Simulation summary

crystal	space group	case	functional	calculated band gap [eV]	experimental value
InAgPdHf (110) surface	#216	4.7 Å thick film	HSE06 hybrid DFT	0.0	-
rock salt magnesium telluride	-	-	TM	0.6	MgTe (F-43m): band gap = 3.5 eV (quoted in the Experimental column of Table 1)
AlNiRhY2 (100) surface	#44	4.1 Å thick film	r2SCAN+rVV10	0.0	-
CdAg2GeTe2S2	#5	-	revPBE0	2.0	-